Computed values

Compound & Symmetry & System & Functional & Remark & E_form [eV per atom] & measured \\
\hline
Cu4Zn2SiGeS8 & Amm2 & - & DFT-PBEsol & - & -0.54 & - \\
MgAuZn2 & I4/mmm & - & DFT (r2SCAN) & - & -0.26 & - \\
SnGe3Se8 & C2 & - & hybrid DFT (HSE06) & - & -0.33 & - \\
SrPO3F & P21/c & - & DFT-PBEsol & - & -2.94 & - \\
BaTiO3 & C2221 & - & hybrid DFT (HSE06) & doubtful: it includes the strain energy of another functional's geometry & -3.23 & BaTiO3 (P4mm): formation enthalpy = -1653 kJ/mol (298 K) \\
Sc4CoNi3 & P4/mmm & - & BEEF-vdW & doubtful: it includes the strain energy of another functional's geometry & -0.47 & - \\
Zn2InSb2 & P-3m1 & - & SevenNet-0 (machine-learned potential) & - & -0.03 & - \\
NaCa3Bi2H & Immm & - & DFT (LDA) & doubtful: it includes the strain energy of another functional's geometry & -0.85 & - \\
VIrCoAl & F-43m & - & DFT-PBEsol & - & -0.55 & - \\
monoclinic WO3 & P21/c & - & DFT (LDA) & doubtful: it includes the strain energy of another functional's geometry & -2.48 & formation enthalpy = -842.9 kJ/mol \\
CsRbPdH2 & Cmcm & - & hybrid DFT (HSE06) & - & -0.31 & - \\
BaScCuTe3 & P21/m & - & SevenNet-l3i5+D3(BJ) (machine-learned potential) & - & -1.15 & - \\
Hf2NbIr9 & P-3m1 & - & DFT-PBEsol & - & -0.73 & - \\
Al3InO4 & Amm2 & - & MACE-MPA-0+D3(BJ) (machine-learned potential) & - & -2.26 & - \\
HfSnO4 & I41/amd & - & hybrid DFT (HSE06) & - & -2.47 & - \\
BaSb2AlGaO7 & R3 & - & MS2 & doubtful: it includes the strain energy of another functional's geometry & -2.26 & - \\
ZrNi5Pt3 & Imm2 & - & DFT (r2SCAN) & - & -0.36 & - \\
GaAlSe3 & Cmc21 & - & r2SCAN+D4 & doubtful: it includes the strain energy of another functional's geometry & -0.83 & - \\
ZrTi2Re8Al & P3m1 & - & DFT (r2SCAN) & - & -0.25 & - \\
Ba2SrTaO6 & C2/m & - & DFT (LDA) & doubtful: it includes the strain energy of another functional's geometry & -3.21 & - \\
Al10As8BiP & P-4 & - & DFT-PBEsol & - & -0.37 & - \\
Rb4KNaAs2 & P-6m2 & - & DFT-PBEsol & - & -0.30 & - \\
Ti5Mo & Cmmm & - & hybrid DFT (HSE06) & - & -0.01 & - \\
Hf3MnIr2 & P4/mmm & - & mBEEF & doubtful: it includes the strain energy of another functional's geometry & -0.73 & - \\
LiAgAl2Sn2Se8 & Imm2 & - & DFT (r2SCAN) & - & -0.72 & - \\
SrPd2P4 & I4/mmm & - & DFT (r2SCAN) & - & -0.71 & - \\
AgAuSn8 & C222 & - & DFT-PBEsol & - & -0.08 & - \\
SrPdAl3 & I4mm & - & hybrid DFT (HSE06) & doubtful: it includes the strain energy of another functional's geometry & -0.59 & - \\
W2O3I4 & C2/m & two-dimensional (2D) nanosheet, 1L & SCAN+rVV10 & - & -1.22 & - \\
AgSb3 & R-3m & - & DFT (r2SCAN) & - & 0.12 & - \\
alpha-MnMoO4 & C2/m & - & r2SCAN+rVV10 & not the ground state & -2.16 & formation enthalpy = -290.7 kcal/mol (298 K) \\
SnTe & Pnma & sheet, 1 layer & hybrid DFT (HSE06) & doubtful: it includes the strain energy of another functional's geometry & -0.22 & - \\